Computed values

formula; space group; theory; volume [Å³ per atom]; experimental value
CsRbSnI6; F-43m; MACE-MPA-0 (machine-learned potential); 47.3; -
Hf3ZrO8; I-42m; MACE-MPA-0 (machine-learned potential); 11.4; -
CSi3; No. 156; MEAM (force field); 15.1; -
La5Sn3I; No. 193; r²SCAN; 33.0; volume = 31.45 Å³/atom (diffraction)
hafnium(IV) chloride; No. 13; PBE+D3(BJ); 27.3; volume = 27.35 Å³/atom (diffraction)
In4AlAs4Sb; No. 82; PBEsol+D3; 28.0; -
CeRu2Si2; No. 139; GGA-PBEsol; 16.6; volume = 17.15 Å³/atom (diffraction)
Fe2CoNi; P4/mmm; GGA-PBE; 11.6; -